Simulation summary

When a nanosheet of Sb2STe2 (+1.2% biaxial strain in its plane) is calculated with PBE0@PBE, the calculated E_g is 2.01 eV.
When ScVSi2 (Pmc21) (+4.5% uniaxial strain along [001]) is calculated with PET-MAD-S 1.6 (machine-learned potential), the strain energy is 13.02 meV atom⁻¹ and the σ (uniaxial, tension positive) is 6.406 GPa.
We ran Stillinger-Weber (force field) on Cd2SeS (P-4m2) (+1.5% biaxial strain in the (001) plane, other dimensions held) and found that its strain energy is 4.816 meV atom⁻¹ and its mean in-plane stress σ_∥ (positive = tensile) is 1.909 GPa.
We ran r2SCAN on SrTiO3 (P63/mmc) (+1% uniaxial strain along [1-100]) and found that its cell volume per atom is 12.4 Å^3/atom. When unstrained SrTiO3 (Pm-3m) is measured, the volume is 11.91 Å³/atom (diffraction).